[DFT (r2SCAN)] Cd4S2SeTe (Cm), -3% isotropic strain within the (001) plane: lattice parameter a = 15.48 angstrom, lattice constant b = 4.206 angstrom, length of lattice vector c = 7.597 angstrom, volumetric mass density = 5.373 g/cm³, nearest-neighbor distance averaged over all atoms = 2.585 angstrom, distance from selenium to the closest atom in its first coordination shell = 2.628 angstrom
[DFT-PBEsol] Fe2CoNi (P2/m), -1% uniaxial strain along [010]: lattice parameter a = 2.412 angstrom, lattice constant b = 3.891 angstrom, length of lattice vector c = 4.716 angstrom, volumetric mass density = 8.761 g/cm³, nearest-neighbor distance averaged over all atoms = 2.397 angstrom, distance from nickel to the closest atom in its first coordination shell = 2.412 angstrom
[DFT (r2SCAN)] ZnSbBiS (P4/nmm), at 3 gigapascals: lattice parameter a = 4.509 angstrom, length of lattice vector c = 9.145 angstrom, volumetric mass density = 7.648 g/cm³, nearest-neighbor distance averaged over all atoms = 2.733 angstrom, average distance from the S site to its 4 nearest neighbors = 2.647 angstrom
[DFT-PBEsol] Mg2SnGeO6 (Cm), -1% isotropic strain within the (100) plane: lattice parameter a = 12.91 angstrom, lattice constant b = 3.117 angstrom, length of lattice vector c = 5.935 angstrom, volumetric mass density = 4.763 g/cm³, nearest-neighbor distance averaged over all atoms = 1.867 angstrom, distance from germanium to the closest atom in its first coordination shell = 1.714 angstrom
[DFT-PBEsol] GaFeO3 (R-3), -1.5% [1-100] uniaxial strain: lattice parameter a = 4.981 angstrom, length of lattice vector c = 13.60 angstrom, volumetric mass density = 5.856 g/cm³, nearest-neighbor distance averaged over all atoms = 1.925 angstrom, distance from gallium to the closest atom in its first coordination shell = 1.929 angstrom, maximum first-shell bond length around gallium = 2.076 angstrom; vs lab value: unstrained GaFeO3 (orthorhombic, Pna21): density = 5.53 g/cm³ (single crystal, X-ray density, Ga(2-x)Fe(x)O3 with x near 1, X-ray diffraction)
[DFT-PBE] CdZn7Te8 (R3m), -1% isotropic strain within the (0001) plane: lattice parameter a = 4.362 angstrom, length of lattice vector c = 87.08 angstrom, volumetric mass density = 5.522 g/cm³, nearest-neighbor distance averaged over all atoms = 2.680 angstrom, distance from tellurium to the closest atom in its first coordination shell = 2.667 angstrom, maximum first-shell bond length around tellurium = 2.842 angstrom
[DFT-PBEsol] GaAlAs2 (Cm), +0.75% [100] uniaxial strain: lattice parameter a = 26.56 angstrom, lattice constant b = 4.020 angstrom, length of lattice vector c = 6.951 angstrom, volumetric mass density = 4.431 g/cm³, nearest-neighbor distance averaged over all atoms = 2.462 angstrom, distance from gallium to the closest atom in its first coordination shell = 2.466 angstrom
[DFT-PBEsol] stannite Cu2HgSiTe4, -1.2% isotropic strain within the (001) plane: lattice parameter a = 6.028 angstrom, length of lattice vector c = 11.95 angstrom, volumetric mass density = 6.626 g/cm³, nearest-neighbor distance averaged over all atoms = 2.571 angstrom, distance from mercury to the closest atom in its first coordination shell = 2.811 angstrom, maximum first-shell bond length around mercury = 2.811 angstrom; vs lab value: unstrained Cu2HgSiTe4 (stannite, I-42m): a = 6.092, c = 11.831 Å (300 K); unstrained Cu2HgSiTe4 (tetragonal, I-42m): density = 6.5416 g/cm³ (calculated from X-ray cell)
[PBE+U] MnFe2F9 (C2/m): lattice parameter a = 9.648 angstrom, lattice constant b = 5.497 angstrom, length of lattice vector c = 6.744 angstrom, interaxial angle β in the conventional cell = 91.10 degrees
[DFT-PBE] SnSSe, freestanding sheet: lattice parameter a = 3.787 angstrom, lattice constant b = 6.545 angstrom, nearest-neighbor distance averaged over all atoms = 2.643 angstrom, distance between the outermost atomic planes = 3.241 angstrom
[DFT-PBEsol] Cd2SSe (P-4m2): lattice parameter a = 4.215 angstrom, length of lattice vector c = 5.960 angstrom, volumetric mass density = 5.267 g/cm³, nearest-neighbor distance averaged over all atoms = 2.561 angstrom
[DFT-PBEsol] CuS (P42/mmc): lattice parameter a = 3.424 angstrom, length of lattice vector c = 5.928 angstrom, volumetric mass density = 4.569 g/cm³, nearest-neighbor distance averaged over all atoms = 2.264 angstrom, distance from sulfur to the closest atom in its first coordination shell = 2.264 angstrom, maximum first-shell bond length around sulfur = 2.264 angstrom; vs lab value: CuS (covellite, P63/mmc): density = 4.76 g/cm³ (natural, 0.14% Fe, 0.11% insoluble)
[DFT-PBEsol] Cr3Se4 (C2/m), spins ferromagnetic: lattice parameter a = 12.94 angstrom, lattice constant b = 3.591 angstrom, length of lattice vector c = 6.302 angstrom, volumetric mass density = 6.022 g/cm³, nearest-neighbor distance averaged over all atoms = 2.496 angstrom, interaxial angle β in the conventional cell = 117.3 degrees; vs lab value: Cr3Se4 (C2/m): b = 3.607 Å (diffraction, on the paper's own axes); Cr3Se4 (monoclinic, NiAs-related, C2/m): density = 5.818 g/cm³ (X-ray density, X-ray diffraction)
[DFT-PBEsol] Li6S2HI (C2), -1.5% isotropic strain within the (001) plane: lattice parameter a = 6.564 angstrom, lattice constant b = 5.943 angstrom, length of lattice vector c = 9.171 angstrom, volumetric mass density = 2.181 g/cm³, nearest-neighbor distance averaged over all atoms = 2.190 angstrom, distance from hydrogen to the closest atom in its first coordination shell = 1.829 angstrom
[rev-vdW-DF2] Ge2SbGaTe5 (P3m1): lattice parameter a = 4.195 angstrom, length of lattice vector c = 16.77 angstrom, volumetric mass density = 6.335 g/cm³, nearest-neighbor distance averaged over all atoms = 2.928 angstrom
[DFT-PBEsol] C2S (P21/c): lattice parameter a = 5.702 angstrom, lattice constant b = 8.185 angstrom, length of lattice vector c = 9.080 angstrom, volumetric mass density = 3.067 g/cm³, nearest-neighbor distance averaged over all atoms = 1.826 angstrom, interaxial angle β in the conventional cell = 118.3 degrees; vs lab value: a = 5.48 Å (X-ray diffraction by Midgley, on the paper's own axes), density = 3.31 g/cm³ (β (larnite), X-ray density)
[DFT-PBEsol] SrCaRu2O6 (Amm2), -0.8% [001] uniaxial strain: lattice parameter a = 7.328 angstrom, lattice constant b = 3.185 angstrom, length of lattice vector c = 9.736 angstrom, volumetric mass density = 6.223 g/cm³, nearest-neighbor distance averaged over all atoms = 2.066 angstrom, distance from oxygen to the closest atom in its first coordination shell = 1.932 angstrom
[DFT-PBEsol] HgGeSe2 (Pmn21), +2.4% biaxial strain in the (001) plane: lattice parameter a = 4.010 angstrom, lattice constant b = 4.669 angstrom, length of lattice vector c = 10.41 angstrom, volumetric mass density = 7.343 g/cm³, nearest-neighbor distance averaged over all atoms = 2.483 angstrom, distance from selenium to the closest atom in its first coordination shell = 2.408 angstrom
[PBE+U] GdEu2Rh7B2 (P63/mmc): lattice parameter a = 5.463 angstrom, length of lattice vector c = 15.22 angstrom
[PBE+U] CaCr2SnO6 (C2): lattice parameter a = 10.43 angstrom, lattice constant b = 8.964 angstrom, length of lattice vector c = 5.253 angstrom, interaxial angle β in the conventional cell = 91.10 degrees
[DFT-PBE] CdZnSSe (Pmm2), -1.6% isotropic strain within the (001) plane: lattice parameter a = 4.009 angstrom, lattice constant b = 4.058 angstrom, length of lattice vector c = 6.000 angstrom, volumetric mass density = 4.913 g/cm³, nearest-neighbor distance averaged over all atoms = 2.452 angstrom, distance from sulfur to the closest atom in its first coordination shell = 2.386 angstrom
[DFT (r2SCAN)] Ti2SiGe3 (C2): lattice parameter a = 4.977 angstrom, lattice constant b = 8.526 angstrom, length of lattice vector c = 5.006 angstrom, volumetric mass density = 6.154 g/cm³, nearest-neighbor distance averaged over all atoms = 2.598 angstrom, interaxial angle β in the conventional cell = 119.8 degrees
[DFT-PBE] NbMoCN (P3m1), +2.4% biaxial strain in the (0001) plane: lattice parameter a = 3.004 angstrom, length of lattice vector c = 5.719 angstrom, volumetric mass density = 7.984 g/cm³, nearest-neighbor distance averaged over all atoms = 2.224 angstrom, distance from molybdenum to the closest atom in its first coordination shell = 2.203 angstrom, maximum first-shell bond length around molybdenum = 2.263 angstrom
[DFT-PBE] Ga2NP (P3m1): lattice parameter a = 3.561 angstrom, length of lattice vector c = 11.73 angstrom, volumetric mass density = 4.756 g/cm³, nearest-neighbor distance averaged over all atoms = 2.104 angstrom